First-principles data

Compound; Symmetry; Case; Theory; Remark; Result; experimental value
CsHgBr3; Amm2; at 0.5 GPa; PBE; -; "ρ_calc 5.320 g/cm³; mean NN distance 3.017 Å; minimum distance from Hg to any other atom 2.821 Å"; -
Co3O4 (cobalt(II,III) oxide); #227; -; PBEsol; not the ground state; "ρ_calc 6.289 g/cm³; mean NN distance 1.900 Å; a-axis length 7.982 Å; average distance from the Co site to its first coordination shell 1.901 Å"; density 6.07 g/cm³ (spinel), a = 8.083 Å (normal spinel, powder XRD)
BiInSe2Te; #160; -; PBE+D3(BJ); -; "ρ_calc 7.138 g/cm³; mean NN distance 2.851 Å; a-axis length 4.155 Å; lattice parameter c 28.44 Å; average distance from the In site to its 6 nearest neighbors 2.910 Å"; -
ScHgInC2; #115; -; PBE; -; "ρ_calc 7.020 g/cm³; mean NN distance 2.400 Å; a-axis length 4.011 Å; lattice parameter c 5.651 Å; average distance from the Hg site to its 4 nearest neighbors 2.362 Å"; -
A15 Nb3Ga; Pm-3n; +3% uniaxial strain along [001]; PBE; -; "ρ_calc 8.255 g/cm³; mean NN distance 2.635 Å; smallest first-neighbour distance of gallium 2.882 Å; largest Ga–ligand distance in the first coordination shell 2.943 Å; avg. transverse strain εT -0.925 %"; -
cubic strontium titanate; #221; -1% uniaxial deformation along [001]; PBEsol; -; "ρ_calc 5.180 g/cm³; mean NN distance 2.101 Å; smallest first-neighbour distance of strontium 2.744 Å; largest Sr–ligand distance in the first coordination shell 2.761 Å; avg. transverse strain εT 0.239 %"; unstrained SrTiO3 (Pm-3m): density 5.122 g/cm³ (293 K)
NbSiC2; #186; -; PBE; -; "ρ_calc 4.847 g/cm³; mean NN distance 1.967 Å; a-axis length 3.207 Å; lattice parameter c 11.15 Å; average distance from the Nb site to its 4 nearest neighbors 2.089 Å"; -
TaSi3CGe3; #25; -; PBEsol; -; "ρ_calc 6.604 g/cm³; mean NN distance 2.223 Å; a-axis length 3.339 Å; cell parameter along the b axis 7.847 Å; lattice parameter c 4.752 Å; average distance from the Ta site to its 4 nearest neighbors 2.750 Å"; -
ordered In0.75Ga0.25As0.25Sb0.75; #25; -; PBE; -; "ρ_calc 5.358 g/cm³; mean NN distance 2.754 Å; a-axis length 4.532 Å; cell parameter along the b axis 4.541 Å; lattice parameter c 12.87 Å; average distance from the As site to its 4 nearest neighbors 2.669 Å"; -
Sn3Zn2S5; #139; -; PBEsol; -; "ρ_calc 5.082 g/cm³; mean NN distance 2.500 Å; a-axis length 3.919 Å; lattice parameter c 27.54 Å; average distance from the Sn site to its 6 nearest neighbors 2.855 Å"; -
HfVO4; Pmn21; -; PBEsol; -; "ρ_calc 6.599 g/cm³; mean NN distance 1.902 Å; a-axis length 3.869 Å; cell parameter along the b axis 3.849 Å; lattice parameter c 9.917 Å; minimum distance from V to any other atom 1.784 Å"; -
PtNi2Fe3; #156; -; PBEsol; -; "ρ_calc 11.28 g/cm³; mean NN distance 2.423 Å; a-axis length 4.046 Å; lattice parameter c 4.986 Å; average distance from the Pt site to its 14 nearest neighbors 2.654 Å"; -